{"formula": "Ni2CoFe", "sg": "Pmm2", "xc": "PBEsol", "calculated band-gap energy [eV]": 0.0}
{"formula": "Al2Co3Fe", "sg": "P4/mmm", "xc": "PBEsol+DMFT", "calculated band-gap energy [eV]": 0.0}
{"formula": "wurtzite MgSe", "sg": "P6_3mc", "experiment": "MgSe (zincblende, F-43m): band gap = 4.0 eV", "xc": "HSE06", "calculated band-gap energy [eV]": 3.6}
{"formula": "Nb2B3", "sg": "Cmcm", "xc": "r²SCAN-L", "calculated band-gap energy [eV]": 0.0}
{"formula": "Cu3NiPt2Pd2", "sg": "P4mm", "case": "1 + 1 superlattice", "xc": "HSE06", "calculated band-gap energy [eV]": 0.0}
{"formula": "Ba2OTe", "sg": "P4/nmm", "experiment": "optical gap = 2.93 eV (for light polarised perpendicular to c, at an unstated temperature, by optical absorption, on a thin flake of a single crystal)", "xc": "DSH", "calculated band-gap energy [eV]": 3.2}
{"formula": "wurtzite GeC", "xc": "M06", "calculated band-gap energy [eV]": 4.0}
{"formula": "hcp In", "experiment": "In (phase not stated): band gap = 0 eV (a metal, no gap)", "xc": "HSE06", "calculated band-gap energy [eV]": 0.0}
{"formula": "GaAlCuAgSe2Te2", "sg": "P2", "case": "2 + 2 superlattice", "xc": "WC", "calculated band-gap energy [eV]": 0.6}
{"formula": "WVO4", "sg": "Pmn2_1", "case": "2 + 2 superlattice", "xc": "vdW-DF-C09", "calculated band-gap energy [eV]": 0.0}
{"formula": "Mo2V", "sg": "P-3m1", "xc": "WC", "calculated band-gap energy [eV]": 0.0}
{"formula": "Ag2AuNi", "sg": "R3m", "xc": "v2-sregTM", "calculated band-gap energy [eV]": 0.0}
{"formula": "SiSe2", "sg": "I-42d", "experiment": "SiSe2 (phase not stated): band gap = 2.4 eV", "xc": "HSE06", "calculated band-gap energy [eV]": 3.5}
{"formula": "CoTiB3", "sg": "Cmcm", "xc": "HISS", "calculated band-gap energy [eV]": 0.0}
{"formula": "PNBr2", "sg": "Cmc21", "xc": "r²SCAN+D3(BJ)", "calculated band-gap energy [eV]": 3.8}
{"formula": "PtIrRh6", "sg": "P4/mmm", "case": "1 + 1 superlattice", "xc": "r2SCAN", "calculated band-gap energy [eV]": 0.0}
{"formula": "IrFe2Co2Ni", "sg": "P2", "case": "1 + 1 superlattice", "xc": "LDA", "calculated band-gap energy [eV]": 0.0}
{"formula": "Al3CuPt4", "sg": "Pmmm", "xc": "PBEsol", "calculated band-gap energy [eV]": 0.0}
{"formula": "Co2Mn2TiZr", "sg": "P-4m2", "case": "2 + 2 superlattice", "xc": "PBEsol+DMFT", "calculated band-gap energy [eV]": 0.0}
{"formula": "NiCoPt4", "sg": "P4/mmm", "case": "1 + 1 superlattice", "xc": "HSE06", "calculated band-gap energy [eV]": 0.0}
{"formula": "Cu6TiIn", "sg": "Pmm2", "case": "1 + 1 superlattice", "xc": "PBEsol", "calculated band-gap energy [eV]": 0.0}
{"formula": "NbTaLa2O8", "sg": "Cm", "case": "1 + 1 superlattice", "xc": "r²SCANh", "calculated band-gap energy [eV]": 4.3}
{"formula": "Rh2LaSi2O", "sg": "I4/mmm", "xc": "SCAN", "calculated band-gap energy [eV]": 0.0}
{"formula": "Bi4TeSeS", "sg": "R-3m", "case": "2 + 2 superlattice", "xc": "HISS+SOC", "calculated band-gap energy [eV]": 0.0}